When a neutral vacancy on the B sublattice in rhombohedral B2 Ge1 Mg1 O6 (R-3) (40-atom supercell, elemental reference states) is calculated with DFT (LDA) (remark: doubtful: it includes the strain energy of another functional's geometry), the ΔEf is 11.27 eV.
We ran DFT-r2SCAN on the (11-20) face of rhombohedral Al2 Pt1 Sr1 (R-3m) (8.6 Å thick) and found that its γ_surf is 1.17 J/m2.
When Sb on the Hg site in tetragonal Cs1 Hg1 Li1 Te2 (I-4m2) (1 out of 5) is calculated with r²SCAN+D3(BJ), the computed maximum bandgap in the neighbourhood of the Fermi energy is 0.681 eV and the computed E_LUMO − E_HOMO is 0.015 eV.
When Cd on the In site in cubic In2 O1 Sc6 (Fm-3m) (1 out of 8) is calculated with DFT-r2SCAN, the unit cell dimension a is 8.971 Å, the average of the 12 shortest interatomic distances from the doping site is 3.170 Å and the change in cell volume per atom is -0.124 %.
We ran DFT-HSE06 on orthorhombic Ba1 O4 Sn2 Sr1 (Pmm2) and found that its ρ is 4.728 g/cc, its average nearest-neighbor distance ⟨dNN⟩ is 2.127 Å, its unit cell dimension a is 3.879 Å, its lattice parameter b is 6.266 Å, its unit cell dimension c is 7.607 Å and its average nearest-neighbor distance around Sr (CN = 6) is 2.601 Å.
When monoclinic Ag3 Ba1 Ca2 O6 (C2/m) is calculated with LAK (remark: doubtful: it includes the strain energy of another functional's geometry), the formation energy is -1.67 eV per atom.
When tetragonal Co2 Er1 Ge2 (I4/mmm) is calculated with DFT-r2SCAN, the magnetization M is 0.52 Bohr magnetons per atom. When it is measured, the saturation moment per atom is 1.6 μB (in a saturating field, in the basal plane, 1.85 K, SQUID magnetisation isotherm).
When Cl on the S site (3-fold site) in monoclinic Hf1 S2 Se2 Sn1 (C2) (1 out of 8) is calculated with DFT-r2SCAN, the unit cell dimension a is 13.12 Å, the lattice parameter b is 7.608 Å, the unit cell dimension c is 7.448 Å, the average of the 3 shortest interatomic distances from the doping site is 2.781 Å and the change in cell volume per atom is 1.532 %.
We ran r²SCAN+D3(BJ) on ZrCl2 (Fmm2) and found that its mean atomic volume is 21.5 Å³/atom. When ZrCl2 (R3m) is measured, the volume is 21.33 Å³/atom (diffraction).
When the (100) face of tetragonal Cu2 Pu1 Si2 (I4/mmm) (3.9 Å thick) is calculated with PBEsol+SOC (remark: not the ground state), the γ_surf is 1.80 J/m2.
We ran PET-OMAD-S (machine-learned potential) on Mg6Pd5Sn (Immm) (remark: doubtful: it relaxed to a cell whose proportions differ from the given one's by over 8%) and found that its mean atomic volume is 16.5 Å³/atom.
When the (11-20) face of rhombohedral Al3 As2 In1 Sb2 (R3m) (10.6 Å thick) is calculated with optB86b-vdW (remark: doubtful: it includes the strain energy of another functional's geometry), the γ_surf is 0.69 J/m2.
We ran DFT (LDA) on cubic Co1 Mg1 (Fd-3m) and found that its density of states N(E) averaged over approximately EF ± 0.4 eV is 1.106 states/eV per atom, its degree of spin polarisation around EF is -37.44 % and its maximum local spin moment is 1.335 Bohr magnetons.
We ran r²SCAN-L on Pb on the Sn site (site 1 of 2) in tetragonal Mg2 Sn5 (P4/mbm) (x_Pb = 5%) (remark: doubtful) and found that its density of states N(E) averaged over approximately EF ± 0.4 eV is 0.474 states/eV per atom.
When the (010) face of monoclinic N5 O1 Zr6 (C2/m) (9.7 Å thick) is calculated with DFT-r2SCAN, the electron work function is 3.54 eV.
We ran BEEF-vdW on inverse trirutile WV2O6 and found that its density of states N(E) averaged over approximately EF ± 0.4 eV is 0.494 states/eV per atom, its degree of spin polarisation around EF is 65.15 % and its maximum local spin moment is 1.613 Bohr magnetons. In the lab, WV2O6 (P42/mnm) shows an ordered moment of 0.9 μB (for V, neutron powder diffraction).
We ran DFT-r2SCAN on a sheet of InSbSe and found that its unit cell dimension a is 4.082 Å, its lattice parameter b is 6.884 Å and its distance between the outermost atomic planes is 4.234 Å.
We ran GAM on orthorhombic Al1 Co8 Ir4 Ta1 Ti2 (Fmm2) (remark: doubtful: it includes the strain energy of another functional's geometry) and found that its formation energy is -0.20 eV per atom.
When cubic O3 Pb1 Si1 (Pm-3m) is calculated with vdW-DF3-opt2, the mean atomic volume is 10.3 Å³/atom. Measurements on O3 Pb1 Si1 (P2/c) find a volume of 14.79 Å³/atom (diffraction).
When the (100) face of tetragonal Ag2 Br2 Cl3 Cs3 (I4/mmm) (10.2 Å thick) is calculated with HISS (remark: doubtful: it includes the strain energy of another functional's geometry), the γ_surf is 0.11 J/m2.
When the (11-20) face of trigonal Bi1 H1 Sr1 Zn1 (P3m1) (13.5 Å thick) is calculated with DFT (LDA), the electron affinity (EA) is 3.35 eV.
We ran PBE0 on F substituting for C (site 1 of 3) in 6H-SiC (P63mc) (1 in 24) (remark: doubtful) and found that its net spin magnetic moment per cell is 0.500 Bohr magnetons and its maximum local spin moment is 0.005 Bohr magnetons.
When Bi on the As site in tetragonal As1 Ge2 La4 (I-42d) (1 out of 4) is calculated with HISS, the density of states N(E) averaged over approximately EF ± 0.4 eV is 0.626 states/eV per atom.
We ran DFT-HSE06 on a (110) slab of In1 Nb1 Zr2 (t ≈ 12 Å, outermost In atoms replaced with Pb) and found that its computed band-gap energy is 0.00 eV.
We ran MACE-MPA-0+D3(BJ) (machine-learned potential) on triclinic Li4H16As3PC4O12 (P1) and found that its mixing energy relative to LiH4PCO3 and LiH4AsCO3 in the P21/c structure is 0.384 meV per atom.
We ran DFT-r2SCAN on Sb on the Ca site in monoclinic Ca1 O4 Te1 (P2/c) (1 out of 8) and found that its unit cell dimension a is 5.194 Å, its lattice parameter b is 5.772 Å, its unit cell dimension c is 5.308 Å, its average of the 6 shortest interatomic distances from the doping site is 2.278 Å and its change in cell volume per atom is 0.438 %.
We ran DFT-PBEsol on the (010) face of orthorhombic Br3 Cd1 Tl1 (Pnma) (8.2 Å thick) and found that its average nearest-neighbor distance ⟨dNN⟩ is 2.690 Å and its shortest interatomic distance is 2.552 Å.
When a neutral native Sb interstitial in cubic Ba4 Sb3 (I-43d) (28 atoms per supercell) is calculated with DFT-r2SCAN, the density of states N(E) averaged over approximately EF ± 0.4 eV is 0.460 states/eV per atom.
When the (101) face of tetragonal In1 Te1 (I4/mcm) (8.1 Å thick) is calculated with MS2, the VBM depth below vacuum is 4.26 eV.
When a neutral vacancy on the Ga sublattice (site 2 of 4) in rhombohedral Al1 Ga4 In3 N8 (R3m) (48 atoms per supercell) is calculated with HSE03, the computed maximum bandgap in the neighbourhood of the Fermi energy is 0.230 eV, the computed E_LUMO − E_HOMO is 0.230 eV, the net spin magnetic moment per cell is 3 Bohr magnetons and the maximum local spin moment is 0.641 Bohr magnetons.
When the (10-10) surface of MnSn (P6/mmm) (12.3 Å film) is calculated with DFT-r2SCAN, the γ_surf is 0.90 J/m2.
When the (001) face of tetragonal Hf5 N4 (I4/m) (9.1 Å thick) is calculated with DFT-r2SCAN, the average nearest-neighbor distance ⟨dNN⟩ is 2.191 Å, the slab thickness d between the centres of the outermost atoms is 6.993 Å and the shortest interatomic distance is 2.164 Å.